1. rhombohedral Sc₃S₂ (R-3m), +1.2% strain applied along the [0001] axis: PBEsol density of states within about 0.2 eV of the Fermi energy 0.956 states/eV per atom, direction-averaged Drude plasma frequency 2.366 eV, basal-plane Drude plasma energy ħω_p 2.152 eV, intraband plasma frequency ωp (E ∥ c) 2.745 eV, bulk resistivity × MFP, directional mean 20.07 10⁻¹⁶ Ω m², resistivity–mean free path product in the basal plane 22.39 10⁻¹⁶ Ω m²
2. orthorhombic RbH₂I (Pmmn), using the CsH₂I cell parameters: PBEsol0 calculated Eg (direct) 5.974 eV
3. ZrTiS4Br3Cl (P1): LDA (remark: doubtful: it includes the strain energy of another functional's geometry) enthalpy of mixing ΔH_mix from the P1 end members Zr₂S₄Br₃Cl and Ti₂S₄Br₃Cl 5.258 meV/atom
4. trigonal ordered In₀.₅Ga₁.₅NAs (P3m1): PBEsol frequency of the lowest Γ-point optical mode (negative values denote imaginary frequencies) 28.79 cm⁻¹
5. Al5As4Sb (I-4m2): HSE06 calculated VBM–CBM gap 1.76 eV
6. orthorhombic PbHg₂ZnTe₄ (Pmm2): HSE06 calculated VBM–CBM gap 0.73 eV
7. stannite Cu2ZnGeSe4 (I-42m): r2SCAN V/N 21.8 Å³ per atom; vs observed: volume 21.73 Å³/atom (diffraction)
8. behierite (BTaO₄): PET-OMAD-S (machine-learned potential) C44 155.5 GPa, Poisson's ratio (Hill) 0.267, vL (polycrystal) 7.795 km s⁻¹, polycrystalline transverse sound velocity 4.397 km s⁻¹, Debye temperature from elastic constants 704.5 K
9. monoclinic Ta₅Ru (C2/m), +3% strain applied along the [010] axis: PBEsol frequency of the lowest Γ-point optical mode (negative values denote imaginary frequencies) 118.4 cm⁻¹
10. hexagonal TiAuAl (P-62m): HSE06 ΔHf -0.47 eV/atom
11. monoclinic AgBTe₂ (Cc), under 4 GPa pressure: r2SCAN (remark: doubtful: it relaxed to a cell whose proportions differ from the given one's by over 8%) V/N 24.1 Å³ per atom
12. Pb4SSe2Te (R3m): r2SCAN V/N 30.0 Å³ per atom